First-principles data

At the DFT (PBEsol) level, Co2Cu2Ni (space group Imm2) (+0.5% biaxial strain in the (010) plane) shows a V/N of 10.8 Å3/atom.
According to GFN1-xTB (tight binding), NaMo6Se8 (space group R-3) (at 8 GPa) has a V/N of 18.1 Å3/atom. As measured, NaMo6Se8 (R-3) at ambient pressure has a volume of 20.66 Å³/atom (300 K, diffraction).
At the PBE+D3(BJ) level, Ga2S2Se (space group P-3m1) (at 1 GPa) shows a V/N of 22.1 Å3/atom.
At the MACE-MPA-0+D3(BJ) (machine-learned potential) level, O6SnTiY2 (space group R32) shows a V/N of 14.5 Å3/atom.
At the DFT (PBE) level, ordered Ta0.6Nb0.4C (space group C2/m) (-2.4% biaxial strain in the (001) plane) shows a V/N of 10.9 Å3/atom.
At the CHGNet 0.3.0 (machine-learned potential) level, CsCl-type AlFe (-2% biaxial strain in the (001) plane) shows a V/N of 11.7 Å3/atom. Experimentally, unstrained AlFe (Pm-3m) has a volume of 12.32 Å³/atom (diffraction).
According to DFT (PBEsol), GaO4ScZn (space group Imma) has a V/N of 11.1 Å3/atom.
At the WC level, ordered PbTi0.5Hf0.5O3 (space group P4/mmm) shows a V/N of 13.1 Å3/atom.
According to DFT (PBEsol), Al3La2O9Y (space group Cmmm) (at 3 GPa) has a V/N of 10.3 Å3/atom.
According to DFT-LDA, GaPSZn (space group R3m) has a V/N of 19.4 Å3/atom.
At the MACE-MPA-0 (machine-learned potential) level, NbO5Ta (space group Pmm2) (remark: doubtful) shows a V/N of 13.0 Å3/atom.
At the rigid-ion Morse (force field) level, GeMgO3 (space group C2/m) shows a V/N of 11.1 Å3/atom. In the lab, GeMgO3 (C2/c) shows a volume of 10.88 Å³/atom (293 K, diffraction).